* Nb3Mo2Si3 (P63/mcm, hexagonal): r2SCAN meta-GGA enthalpy of formation -0.54 eV per atom
* ZnInGaS4 (I-4): r2SCAN+rVV10 enthalpy of formation -0.85 eV per atom
* Sr2AlNbO6 (R-3m, rhombohedral): r2SCAN meta-GGA enthalpy of formation -3.26 eV per atom
* Dy2MgPd2 (P4/mbm, tetragonal): r2SCAN meta-GGA enthalpy of formation -0.81 eV per atom
* TlBi2CuS4 (Cm): r2SCAN meta-GGA enthalpy of formation -0.41 eV per atom
* CsCo3O6 (P-31m, trigonal): r2SCAN+U enthalpy of formation -1.24 eV per atom
* ordered PbHg0.5Cd0.5F4 (P4/mmm, tetragonal): r2SCAN meta-GGA enthalpy of formation -2.30 eV per atom
* MgAuSb (P4/nmm, tetragonal): r2SCAN+rVV10 enthalpy of formation -0.28 eV per atom
* LaPoI (P21/c): r2SCAN meta-GGA enthalpy of formation -1.64 eV per atom
* RhSiP (Pmn21, orthorhombic): r2SCAN meta-GGA enthalpy of formation -0.57 eV per atom
* RbLuS2 (R-3m, rhombohedral): r2SCAN+rVV10 enthalpy of formation -2.13 eV per atom
* LaCo2B2C (I4/mmm, tetragonal), without spin polarization: r2SCAN meta-GGA enthalpy of formation -0.27 eV per atom
* CeNH (R-3m, rhombohedral): r2SCAN+rVV10 enthalpy of formation -1.21 eV per atom
* Ni6CdSb (P4/mmm, tetragonal): r2SCAN meta-GGA enthalpy of formation 0.01 eV per atom
* NdNiSb (P4/nmm): r2SCAN meta-GGA enthalpy of formation -0.87 eV per atom
* MgRh2Ge (Fm-3m, cubic): DFT (PBEsol) enthalpy of formation -0.62 eV per atom
* LaHo2Ni2 (C2/m, monoclinic): r2SCAN meta-GGA enthalpy of formation -0.31 eV per atom
* MgSiCl (P-3m1, trigonal): r2SCAN+rVV10 enthalpy of formation -0.94 eV per atom
* PdCuZn2 (Pmmn, orthorhombic): r2SCAN meta-GGA enthalpy of formation -0.33 eV per atom
* L12 La3In (Pm-3m): r2SCAN meta-GGA enthalpy of formation -0.39 eV per atom
* ZrNi2Al5 (I4/mmm): r2SCAN meta-GGA enthalpy of formation -0.62 eV per atom
* CaYAu (F-43m, cubic): r2SCAN meta-GGA enthalpy of formation -0.50 eV per atom
* L12 ScAl3: r2SCAN meta-GGA enthalpy of formation -0.48 eV per atom [experimental value: formation enthalpy = -174 kJ/mol (L12 ordered cubic, 300 K)]
* Cs3TlV2O6F2 (C2, monoclinic): r2SCAN meta-GGA enthalpy of formation -2.51 eV per atom